Calculated properties

## ordered WS1.5Te0.5 in P3m1, trigonal, under uniaxial strain of -1% in the [1-100] direction
rev-vdW-DF2 results
average volume per atom: 19.5 Å³ per atom

## CdI2-type MgI2 in P-3m1, trigonal
r²SCAN+D3(BJ) results
ΔHf: -1.47 eV per atom
measured: formation enthalpy = -366.94 kJ/mol, or -1.2677 eV/atom (298 K)

## Cd2HgSTe2 in Imm2, orthorhombic
r2SCAN results
lattice parameter a: 4.509 Å
b: 4.511 Å
lattice parameter c: 18.83 Å
density ρ: 6.179 g/cm^3
mean nearest-neighbor separation: 2.712 Å
shortest bond length from Te to its first coordination sphere: 2.814 Å

## Pb2HfTiO6 in P4/mmm, tetragonal
r2SCAN results
theoretical energy band gap: 2.04 eV

## Li2BiAsF12 in P-1, triclinic, under uniaxial strain of -0.5% in the [001] direction
HSE06@PBE results
theoretical energy band gap: 4.93 eV

## heazlewoodite-type Ni3Se2, biaxially strained by -1.5% in the (0001) plane
LDA results
remark: without LO-TO splitting
highest optical phonon frequency at Γ: 307 cm⁻¹

## Ba2TiSnO6 in Fm-3m, cubic, P = 6 GPa
rigid-ion Morse (force field) results
remark: without LO-TO splitting
highest optical phonon frequency at Γ: 844 cm⁻¹

## HgMnAl4Se8 in F-43m, cubic
PBEsol results
remark: not the ground state
ΔHf: -0.68 eV per atom

## hcp Sc
PBE results
softest optical mode frequency at q = 0 (negative if unstable): 132.9 cm⁻¹

## ordered Ge0.25Sn0.75O, two-dimensional structure
HSE06@PBE results
theoretical energy band gap: 3.29 eV

## cubic PbHfO3, P = 5 GPa
revTPSS results
average volume per atom: 13.6 Å³ per atom
measured: PbHfO3 (Pbam) at ambient pressure: volume = 13.97 Å³/atom (diffraction)

## HfZrSi2O8 in I-4m2
PBEsol results
remark: doubtful: it includes the strain energy of another functional's geometry
ΔHf: -3.28 eV per atom

## 8H-SiC, biaxially strained by +1.5% in the (10-10) plane
PBEsol results
effective mass of electrons: 0.38 m₀
measured: unstrained SiC (alpha, wurtzite, P63mc): electron mass = 0.6 m_e (300 K)

## PbSn4Se5 in I4/mmm, tetragonal, under uniaxial strain of +1.5% in the [100] direction
HSE06 results
theoretical energy band gap: 0.00 eV

## TaFePtNi in P4mm, tetragonal
PBE results
average volume per atom: 14.2 Å³ per atom

## TlPbI2Br in P4/mmm, tetragonal
PBEsol results
ΔHf: -0.71 eV per atom

## Sr2HfPbO6 in P4/mmm, tetragonal
PBEsol results
remark: doubtful
hole effective mass mh* harmonically averaged over directions: 0.562 m₀

## TaNb2C3 in Immm, orthorhombic
PBEsol results
average volume per atom: 11.0 Å³ per atom

## rhombohedral Bi in R-3m, +1.5% uniaxial strain along [1-100]
AM05 results
remark: doubtful
near-Fermi-level density of states (DOS, window half-width ≈ 0.2 eV): 0.071 states/eV per atom

## spinel Ni2GeO4, biaxially strained by +1.6% in the (001) plane
rigid-ion Morse (force field) results
strain energy: 4.264 meV per atom
mean in-plane stress σ∥ (positive = tensile): 4.095 GPa

## InAl2N3 in Cc
HSE06@PBE results
theoretical direct gap Eg,dir: 3.223 eV

## GaAlO3 in R3c, +0.75% biaxial strain in the (0001) plane
PBEsol results
out-of-plane strain normal to (0001): -0.466 %

## NiFe in C2/m, monoclinic, biaxially strained by +0.75% in the (001) plane
LDA results
magnetization M: 1.64 Bohr magnetons per atom
measured: unstrained Fe0.5Ni0.5 (alloy, Fm-3m): saturation moment per atom = 1.69 μB (experimental value quoted from Swartzendruber et al.)

## Ti2WMoC4 in C2/m, monoclinic, biaxially strained by +2% in the (001) plane
PBE results
near-Fermi-level density of states (DOS, window half-width ≈ 0.2 eV): 0.341 states/eV per atom
strain energy: 16.07 meV per atom
mean in-plane stress σ∥ (positive = tensile): 12.23 GPa

## HfSiC2 in P3m1, trigonal
AM05 results
remark: doubtful: it includes the strain energy of another functional's geometry
ΔHf: -0.05 eV per atom

## Li4BaN2 in I41/amd, +1% biaxial strain in the (110) plane
PBEsol results
lattice parameter a: 3.834 Å
lattice parameter c: 28.31 Å
density ρ: 3.083 g/cm^3
mean nearest-neighbor separation: 2.102 Å
shortest bond length from Li to its first coordination sphere: 1.922 Å
longest Li bond length in the first coordination shell: 2.264 Å

## Mn3NiC in P4/mmm, tetragonal, at the lattice parameters of Mn3NiN
PBEsol results
remark: doubtful
magnetization M: 0.18 Bohr magnetons per atom

## anatase-type ZrO2 in I41/amd
rigid-ion Morse (force field) results
single-crystal elastic constant C44: 32.17 GPa

## Sb2STe2 in P3m1
PET-MAD-S 1.6+D3(BJ) (machine-learned potential) results
softest optical mode frequency at q = 0 (negative if unstable): 14.19 cm⁻¹

## B5AlN6 in R3, rhombohedral, under uniaxial strain of +1% in the [0001] direction
PBE results
average lateral strain: -0.126 %

## Zr2WMoN4 in Cm, monoclinic
LDA results
near-Fermi-level density of states (DOS, window half-width ≈ 0.2 eV): 0.320 states/eV per atom

## HgTaO3 in Pm-3m
vdW-DF results
ΔHf: -2.25 eV per atom